Calculated properties

Q: What does PET-OMat-S (machine-learned potential) give for tetragonal SnSi6C7 (I-4m2) (+1% biaxial strain in the (001) plane)?
A: The volume is 11.4 Å³/atom.

Q: What does PBEsol give for β-silicon nitride?
A: The volume is 10.5 Å³/atom.
Experimentally, Si3N4 (P63/m) has a volume of 10.39 Å³/atom (200 K, diffraction).

Q: What does PBEsol give for orthorhombic indium(I) iodide (Cmcm)?
A: The volume is 34.6 Å³/atom.
When InI (Cmcm) is measured, the volume is 37.35 Å³/atom (diffraction).

Task: estimate the PET-OMat-S (machine-learned potential) result for rhombohedral TiSiC2 (R3m) (-2% uniaxial strain along [0001]).
Answer: volume 11.8 Å³/atom

Q: What does PBEsol give for NbRu2IrO8 (Imm2) (at 10 GPa)?
A: The volume is 10.4 Å³/atom.

Q: What does PET-OMAD-S+D3(BJ) (machine-learned potential) give for orthorhombic Ba3P4 (Fdd2)?
A: The volume is 27.6 Å³/atom.
Experimentally, it has a volume of 29.74 Å³/atom (diffraction).

Q: What does MACE-MPA-0 (machine-learned potential) give for tetragonal Cu2HgSnO4 (I-42m) (remark: doubtful: it relaxed to a cell whose proportions differ from the given one's by over 8%)?
A: The volume is 14.2 Å³/atom.

Task: estimate the PBE result for orthorhombic RhCo2Ni (Pmm2) (+1.2% uniaxial strain along [010]).
Answer: volume 11.9 Å³/atom

Task: estimate the LAK result for tetragonal HfZrSe4 (I-4m2).
Answer: volume 28.3 Å³/atom

Task: estimate the r2SCAN result for Be4TeO7 (F-43m).
Answer: volume 9.1 Å³/atom
Experimentally, it has a volume of 9.06 Å³/atom (diffraction).

Q: What does EAM (force field) give for AgAl (Pmmn) (-1.2% biaxial strain in the (010) plane) (remark: doubtful: it relaxed to a cell whose proportions differ from the given one's by over 8%)?
A: The volume is 16.6 Å³/atom.
When unstrained AgAl (R-3m) is measured, the volume is 17.18 Å³/atom (diffraction).

Q: What does SevenNet-0 (machine-learned potential) give for monoclinic Zn4S3Te (Cm) (-1% biaxial strain in the (001) plane)?
A: The volume is 22.3 Å³/atom.

Task: estimate the PBEsol result for rhombohedral CaZnSeTe (R3m).
Answer: volume 24.4 Å³/atom

Task: estimate the r2SCAN result for CsVBr3 (P63/mmc) (+4.5% biaxial strain in the (10-10) plane) (remark: not the ground state).
Answer: volume 34.9 Å³/atom
In the lab, unstrained CsVBr3 (P63/mmc) shows a volume of 31.36 Å³/atom (diffraction).

Task: estimate the r2SCAN result for TiHfCN (P4/mmm).
Answer: volume 11.1 Å³/atom

Task: estimate the rev-vdW-DF2 result for hexagonal TaWS4 (P-6m2).
Answer: volume 18.7 Å³/atom